[GW (G0W0 from LDA)] AlN (space group Fm-3m), -1% biaxial strain in the (001) plane: calculated Eg^dir = 7.105 eV; vs experimental value: AlN (F-43m): smallest direct gap 5.93 eV (film, spectroscopic ellipsometry)
[MS2] gallium indium aluminum phosphide Ga2InAlP4 (space group P3m1) (remark: doubtful: it includes the strain energy of another functional's geometry): ΔEf = -0.4 eV per atom
[SCAN] IrPt3GeSi3 (space group R3), at a pressure of 4.5 GPa: near-Fermi-level density of states (DOS, window half-width ≈ 0.2 eV) = 0.237 states/eV per atom
[PET-MAD-S 1.6 (machine-learned potential)] intermetallic SrGa2Zn2 (space group Imm2): ΔEf = -0.4 eV per atom
[DFT-PBEsol] intermetallic AlRu (space group Pm-3m), constrained to the HfRu lattice: mean nearest-neighbor separation = 2.780 Å, average of the 8 shortest interatomic distances from the Al site = 2.780 Å
[DFT-PBE] IrNiSi (space group Pnma): a-axis lattice constant = 5.142 Å, unit cell dimension b = 3.897 Å, unit-cell parameter c = 7.467 Å
[DFT (LDA)] indium gallium nitride In5GaN6 (space group P31m): a-axis lattice constant = 5.972 Å, unit-cell parameter c = 5.576 Å, volumetric mass density = 7.017 g cm⁻³, mean nearest-neighbor separation = 2.050 Å, shortest In nearest-neighbour distance = 2.118 Å, longest In–neighbour distance in the first coordination sphere = 2.162 Å
[DFT-PBEsol] tetragonal MgF2, (001) plane strained biaxially by -1%: static dielectric constant = 5; vs experimental value: unstrained MgF2 (tetragonal, P42/mnm): static permittivity 5.165 (at 32.9 GHz)